Simulation summary

cubic InP (space group F-43m, No. 216), +0.5% (001) biaxial strain
functional: PBE
calculated energy band gap: 0.38 eV
lab value: unstrained InP (cubic (-43m), F-43m): band gap 1.35 eV

B4 ZnO
functional: r2SCAN+D3(BJ)
calculated energy band gap: 1.26 eV
lab value: band gap 3.37 eV (wurtzite, bulk)

CdZn2SSe2 (space group Cm), +0.5% uniaxial strain along [100]
functional: HSE06@PBE
calculated energy band gap: 1.85 eV

Cd₄SSeTe₂ (space group Pm, No. 6), at a pressure of 1 GPa
functional: WC
remark: doubtful: the gap is so narrow that the bands may be crossed or inverted
calculated energy band gap: 0.08 eV

Ru₅GeSi₂ (space group P2/m, No. 10), -2% (100) biaxial strain
functional: PBEsol
calculated energy band gap: 0.00 eV

GaInN₂ (space group R-3m, No. 166), at the lattice parameters of ScInN₂
functional: PBE
calculated energy band gap: 0.00 eV
lab value: In0.5Ga0.5N (alloy, wurtzite, P63mc): band gap 1.75 eV (film, 295 K, optical absorption)

TaSi₄CGe₄ (space group R3m, No. 160)
functional: PBE
calculated energy band gap: 0.00 eV

Ti3SiO8 (space group C2/m)
functional: r2SCAN
calculated energy band gap: 1.99 eV

cubic SrSnO3 (space group Pm-3m)
functional: HSE06@PBE
calculated energy band gap: 3.14 eV
lab value: SrSnO3 (orthorhombic, Pnma): optical gap 3.88 eV (powder, UV-Vis reflectance)

Ga5AlSb6 (space group P3m1), -0.75% biaxial strain in the (11-20) plane
functional: LDA
calculated energy band gap: 0.00 eV

YScAlN₃ (space group I4mm, No. 107)
functional: PBE
calculated energy band gap: 0.36 eV

Mg₂ZnO₃ (space group C2/m, No. 12)
functional: PBE
calculated energy band gap: 2.79 eV

Mg2SSe (space group P-4m2)
functional: HSE06
calculated energy band gap: 3.85 eV

MgZnGa₄O₈ (space group F-43m, No. 216)
functional: LDA
calculated energy band gap: 2.75 eV
lab value: Zn0.5Mg0.5Ga2O4 (alloy, spinel, Fd-3m): optical gap 4.75 eV (single crystal, pseudo-direct, optical absorption)

CoCu (space group R-3m)
functional: PBEsol
calculated energy band gap: 0.00 eV

LaScBiAlO₆ (space group R3, No. 146)
functional: HSEsol
calculated energy band gap: 3.46 eV

WFeCo₂P₂ (space group Pmc2₁, No. 26), -4.5% (001) biaxial strain
functional: PBE
calculated energy band gap: 0.00 eV

PbFCl-type SrFBr, uniaxial [110] strain of -3%
functional: GW (G0W0 from PBE)
calculated energy band gap: 7.44 eV

wurtzite InN (space group P6₃mc, No. 186)
functional: PBE0
calculated energy band gap: 1.18 eV
lab value: band gap 0.7 eV (300 K, direct)

B2 ScRu (space group Pm-3m, No. 221)
functional: LDA
calculated energy band gap: 0.00 eV

Ga₂PSb (space group P3m1, No. 156), -1% (0001) biaxial strain
functional: BLYP
calculated energy band gap: 0.00 eV

CdIn₂GeO₆ (space group P-6m2, No. 187), at a pressure of 10 GPa
functional: LDA
calculated energy band gap: 0.00 eV

InGaNSb (space group P3m1, No. 156), +0.5% (0001) biaxial strain
functional: LDA
calculated energy band gap: 0.00 eV

HfTaN2 (space group P-6m2), at 4 GPa
functional: rSCAN
calculated energy band gap: 0.00 eV